cubic BZO by r2SCANh → calculated smallest valence-to-conduction band separation at the same k-point 4.82 eV [experiment: smallest direct gap = 4.89 eV (cubic perovskite, UV-visible transmittance)]
potassium hydride in Fm$\bar{3}$m, no. 225 by AM05 → lattice constant a 5.684 angstrom [experiment: a = 5.704 Å (293 K, synchrotron powder XRD)]
Sn$_{3}$Zr$_{5}$ in P6$_{3}$/mcm, no. 193 by LAK → V/N 23.8 Å³/atom
zirconium triselenide in P2$_{1}$/m, no. 11 by vdW-DF-cx → V/N 23.3 Å³/atom [experiment: volume = 23.74 Å³/atom (diffraction)]
Fe3Al2Si3O12 in Ia-3d by HSE06 → calculated smallest valence-to-conduction band separation at the same k-point 3.89 eV
zinc-blende CdSe in F-43m by B3LYP → calculated bandgap energy 1.54 eV [experiment: band gap = 1.7 eV (zincblende, 300 K)]
AuCu3-type In$_{3}$Tm by r2SCANh → V/N 23.9 Å³/atom [experiment: volume = 22.10 Å³/atom (diffraction)]
delafossite LaCuO2 in R-3m by RPBE → formation energy from the elements -2.22 eV per atom